Simulation summary

At the rev-vdW-DF2 level, GeBiSb3Te7 (P3m1) shows a volume of 32.1 Å³ per atom.
At the PBEsol level, Ti2NbTa2C5 (R3m) (ε_[0001] = -0.75%, uniaxial) shows a volume of 10.5 Å³ per atom.
At the PET-OMat-S (machine-learned potential) level, LiScAuSn (F-43m) shows a volume of 18.9 Å³ per atom.
At the AM05 level, ordered Sn0.5Ge0.5O2 (P-42_1m) shows a volume of 11.1 Å³ per atom.
According to PBEsol, RuCo2NiSi8 (R3m) has a volume of 13.1 Å³ per atom.
At the PBEsol level, HfV2N3 (P-3m1) shows a volume of 9.4 Å³ per atom.
At the r2SCAN+rVV10 level, CrMoN2 (Pmm2) shows a volume of 9.1 Å³ per atom.
According to EAM (force field), CoAg (R-3m) (+0.75% uniaxial strain along [0001]) has a volume of 14.3 Å³ per atom.
At the PBE level, KLaNb2O6 (P4/mmm) ((100) biaxial strain, ε = -1%) shows a volume of 13.1 Å³ per atom.
According to PET-OMat-S (machine-learned potential), PbZn6S7 (R3m) has a volume of 21.9 Å³ per atom.
At the PET-MAD-S 1.6 (machine-learned potential) level, Tl2Ba2CuO6 (I4/mmm) (+3% uniaxial strain along [110]) shows a volume of 16.2 Å³ per atom. When unstrained Tl2Ba2CuO6 (Cmce) is measured, the volume is 15.87 Å³/atom (diffraction).
According to PBE, PbNaO2 (P4/mmm) has a volume of 14.7 Å³ per atom.
At the PET-MAD-S 1.6 (machine-learned potential) level, Ga7P4Sb3 (Cm) (-0.75% biaxial strain in the (001) plane) shows a volume of 23.4 Å³ per atom.
At the PBE level, CsPbCl2Br perovskite (P4/mmm) ((100) biaxial strain, ε = -2.4%) shows a volume of 38.1 Å³ per atom.
According to PET-OMAD-S (machine-learned potential), Zr2CuSe4 (Fd-3m) (+1% biaxial strain in the (110) plane) has a volume of 22.6 Å³ per atom.
According to WC, BaHg2As2 (I4/mmm) has a volume of 25.0 Å³ per atom.